Task: estimate the PET-OMat-S (machine-learned potential) result for NbO3Sr (Pm-3m) (in the SrFeO3 lattice).
Answer: polycrystalline longitudinal sound velocity 8.249 km/s, polycrystalline transverse sound velocity 3.765 km/s and Debye temperature from elastic wave velocities 553.6 K

Q: What does PET-OMat-S+D3(BJ) (machine-learned potential) give for ordered In0.4Ga0.4Al0.2P (C222)?
A: The polycrystalline longitudinal sound velocity is 5.567 km/s, the polycrystalline transverse sound velocity is 3.086 km/s and the Debye temperature from elastic wave velocities is 364.0 K.

Task: estimate the PET-OMAD-S (machine-learned potential) result for AgCl6InK2 (Fm-3m).
Answer: polycrystalline longitudinal sound velocity 3.759 km/s, polycrystalline transverse sound velocity 1.743 km/s and Debye temperature from elastic wave velocities 194.7 K

As measured, ScAlO3 (Pnma) has a longitudinal speed of sound of 9.25 km/s (polycrystal, bulk density 4.15 g/cm3). As measured, ScAlO3 (perovskite, Pnma) has a transverse speed of sound of 5.72 km/s (isotropic aggregate value).
Task: estimate the DFT (PBE) result for ScAlO3 (P4/mbm).
Answer: polycrystalline longitudinal sound velocity 9.305 km/s, polycrystalline transverse sound velocity 5.383 km/s and Debye temperature from elastic wave velocities 836.1 K

Experiment gives unstrained HgS (cinnabar, P3121) a longitudinal speed of sound of 2.4 km/s and a transverse speed of sound of 1.27 km/s. Experiment gives unstrained HgS (phase not stated) a Debye temperature of 152 K (calorimetric, extrapolated to 0 K).
Task: estimate the MACE-MPA-0 (machine-learned potential) result for HgS (F-43m) (in the HgSe lattice).
Answer: polycrystalline longitudinal sound velocity 2.779 km/s, polycrystalline transverse sound velocity 1.638 km/s and Debye temperature from elastic wave velocities 171.8 K

As measured, FLi (Fm-3m) has a longitudinal speed of sound of 7.32 km/s, a transverse speed of sound of 4.29 km/s (298 K) and a Debye temperature of 735 K (rocksalt, calorimetric, low-temperature limit).
Task: estimate the PET-OMAD-S (machine-learned potential) result for B1 FLi.
Answer: polycrystalline longitudinal sound velocity 7.735 km/s, polycrystalline transverse sound velocity 4.575 km/s and Debye temperature from elastic wave velocities 754.1 K

Q: What does WC give for rock-salt AsZr?
A: The polycrystalline longitudinal sound velocity is 5.677 km/s, the polycrystalline transverse sound velocity is 3.127 km/s and the Debye temperature from elastic wave velocities is 382.9 K.

As measured, NSc (Fm-3m) has a Debye temperature of 721 K.
Task: estimate the rev-vdW-DF2 result for rock-salt NSc.
Answer: polycrystalline longitudinal sound velocity 9.877 km/s, polycrystalline transverse sound velocity 6.118 km/s and Debye temperature from elastic wave velocities 893.4 K

Task: estimate the PET-OMat-S+D3(BJ) (machine-learned potential) result for SnOS (P213).
Answer: polycrystalline longitudinal sound velocity 4.782 km/s, polycrystalline transverse sound velocity 1.926 km/s and Debye temperature from elastic wave velocities 258.6 K

Experiment gives CdF2 (Fm-3m) a longitudinal speed of sound of 4.838 km/s (fluorite, 295 K, Hill average of single-crystal constants, ultrasonic pulse), a transverse speed of sound of 2.26 km/s (fluorite, 295 K, Hill average of single-crystal constants, ultrasonic pulse) and a Debye temperature of 328 K.
Q: What does PET-OMAD-S (machine-learned potential) give for fluorite CdF2 (Fm-3m)?
A: The polycrystalline longitudinal sound velocity is 4.748 km/s, the polycrystalline transverse sound velocity is 2.111 km/s and the Debye temperature from elastic wave velocities is 301.2 K.

Q: What does PET-OMAD-S (machine-learned potential) give for LiGaC (F-43m)?
A: The polycrystalline longitudinal sound velocity is 7.631 km/s, the polycrystalline transverse sound velocity is 4.919 km/s and the Debye temperature from elastic wave velocities is 745.3 K.

Experiment gives Zr (P63/mmc) a longitudinal speed of sound of 4650 m/s (hexagonal, 298 K), a transverse speed of sound of 2.36 km/s and a Debye temperature of 290 K (calorimetric, low-temperature limit).
Task: estimate the DFT (PBEsol) result for alpha-Zr (P63/mmc).
Answer: polycrystalline longitudinal sound velocity 4.576 km/s, polycrystalline transverse sound velocity 2.169 km/s and Debye temperature from elastic wave velocities 257.4 K

Q: What does PET-OMAD-S (machine-learned potential) give for AlAsNb6 (Pm-3)?
A: The polycrystalline longitudinal sound velocity is 5.382 km/s, the polycrystalline transverse sound velocity is 2.809 km/s and the Debye temperature from elastic wave velocities is 365.4 K.

Q: What does PET-MAD-S 1.6 (machine-learned potential) give for InI (Pm-3m)?
A: The polycrystalline longitudinal sound velocity is 2.359 km/s, the polycrystalline transverse sound velocity is 1.230 km/s and the Debye temperature from elastic wave velocities is 122.2 K.

Q: What does DFT-LDA give for NTa (P63mc)?
A: The polycrystalline longitudinal sound velocity is 5.354 km/s, the polycrystalline transverse sound velocity is 2.334 km/s and the Debye temperature from elastic wave velocities is 337.8 K.

Task: estimate the MACE-MPA-0 (machine-learned potential) result for C3GePb4 (P-43m).
Answer: polycrystalline longitudinal sound velocity 3.373 km/s, polycrystalline transverse sound velocity 1.712 km/s and Debye temperature from elastic wave velocities 203.6 K

Task: estimate the MACE-MPA-0 (machine-learned potential) result for W3Pt (Pm-3m) (on the lattice of Ni3Pt).
Answer: polycrystalline longitudinal sound velocity 6.315 km/s, polycrystalline transverse sound velocity 2.668 km/s and Debye temperature from elastic wave velocities 390.0 K

In experiments on SeSn (Pnma), the longitudinal speed of sound is 2730 m/s (ultrasonic pulse echo) and the transverse speed of sound is 1250 m/s (ultrasonic pulse echo). In experiments on SeSn (orthorhombic, Pnma), the Debye temperature is 210 K (80 K).
Q: What does SevenNet-l3i5 (machine-learned potential) give for rock-salt SeSn (Fm-3m)?
A: The polycrystalline longitudinal sound velocity is 3.600 km/s, the polycrystalline transverse sound velocity is 1.903 km/s and the Debye temperature from elastic wave velocities is 209.0 K.

Task: estimate the PET-MAD-S 1.6 (machine-learned potential) result for Y6InGaC2 (Fm-3m) (on the lattice of Y6AlGaC2).
Answer: polycrystalline longitudinal sound velocity 5.763 km/s, polycrystalline transverse sound velocity 3.484 km/s and Debye temperature from elastic wave velocities 403.0 K

Q: What does rigid-ion Morse (force field) give for ordered BaZr0.5Ti0.5O3 (Fm-3m)?
A: The polycrystalline longitudinal sound velocity is 6.840 km/s, the polycrystalline transverse sound velocity is 3.805 km/s and the Debye temperature from elastic wave velocities is 527.1 K.

Q: What does BLYP give for C15b AuBe5 (remark: doubtful)?
A: The polycrystalline longitudinal sound velocity is 7.134 km/s, the polycrystalline transverse sound velocity is 4.229 km/s and the Debye temperature from elastic wave velocities is 660.0 K.

Task: estimate the SevenNet-0 (machine-learned potential) result for Sb7V3 (Im-3m).
Answer: polycrystalline longitudinal sound velocity 3.608 km/s, polycrystalline transverse sound velocity 1.626 km/s and Debye temperature from elastic wave velocities 193.5 K

Task: estimate the MACE-MPA-0 (machine-learned potential) result for antiperovskite OSnYb3 (Pm-3m).
Answer: polycrystalline longitudinal sound velocity 3.784 km/s, polycrystalline transverse sound velocity 2.353 km/s and Debye temperature from elastic wave velocities 275.6 K

Task: estimate the MACE-MPA-0 (machine-learned potential) result for AuCa6N2Si (Fm-3m).
Answer: polycrystalline longitudinal sound velocity 5.290 km/s, polycrystalline transverse sound velocity 3.086 km/s and Debye temperature from elastic wave velocities 360.8 K

In the lab, Mg2Ge (Fm-3m) shows a Debye temperature of 492 K (single crystal, from elastic constants).
Q: What does DFT (PBEsol) give for antifluorite Mg2Ge (Fm-3m)?
A: The polycrystalline longitudinal sound velocity is 5.965 km/s, the polycrystalline transverse sound velocity is 3.748 km/s and the Debye temperature from elastic wave velocities is 442.1 K.

Task: estimate the PET-MAD-S 1.6 (machine-learned potential) result for AuF3Mg (Pm-3m).
Answer: polycrystalline longitudinal sound velocity 4.479 km/s, polycrystalline transverse sound velocity 2.254 km/s and Debye temperature from elastic wave velocities 326.8 K

Task: estimate the DFT (PBE) result for AsTa (P63/mmc).
Answer: polycrystalline longitudinal sound velocity 5.035 km/s, polycrystalline transverse sound velocity 2.891 km/s and Debye temperature from elastic wave velocities 368.0 K

Q: What does DFT (PBEsol) give for MgCu2-type BaPd2 (in the BaRh2 lattice)?
A: The polycrystalline longitudinal sound velocity is 4.137 km/s, the polycrystalline transverse sound velocity is 1.997 km/s and the Debye temperature from elastic wave velocities is 248.3 K.

Task: estimate the PET-OMAD-S (machine-learned potential) result for Cu3Se4Ta (P-43m).
Answer: polycrystalline longitudinal sound velocity 3.136 km/s, polycrystalline transverse sound velocity 1.815 km/s and Debye temperature from elastic wave velocities 214.4 K

In the lab, Co (Fm-3m) shows a Debye temperature of 410 K (cubic). In the lab, Co (P63/mmc) shows a transverse speed of sound of 3.1 km/s (293 K). In the lab, Co (hcp, P63/mmc) shows a longitudinal speed of sound of 5798 m/s (polycrystal).
Q: What does MACE-MPA-0 (machine-learned potential) give for Co (Fm-3m)?
A: The polycrystalline longitudinal sound velocity is 6.218 km/s, the polycrystalline transverse sound velocity is 3.429 km/s and the Debye temperature from elastic wave velocities is 513.1 K.

Q: What does PET-OMat-S (machine-learned potential) give for BiCdLi (F-43m)?
A: The polycrystalline longitudinal sound velocity is 3.147 km/s, the polycrystalline transverse sound velocity is 1.753 km/s and the Debye temperature from elastic wave velocities is 191.6 K.

As measured, As2CdSn (I-42d) has a transverse speed of sound of 2.06 km/s. As measured, As2CdSn (chalcopyrite, I-42d) has a Debye temperature of 234 K (calorimetric, 0 K value, low-temperature specific heat).
Q: What does PBE+D3(BJ) give for As2CdSn (R-3m)?
A: The polycrystalline longitudinal sound velocity is 3.966 km/s, the polycrystalline transverse sound velocity is 2.069 km/s and the Debye temperature from elastic wave velocities is 242.9 K.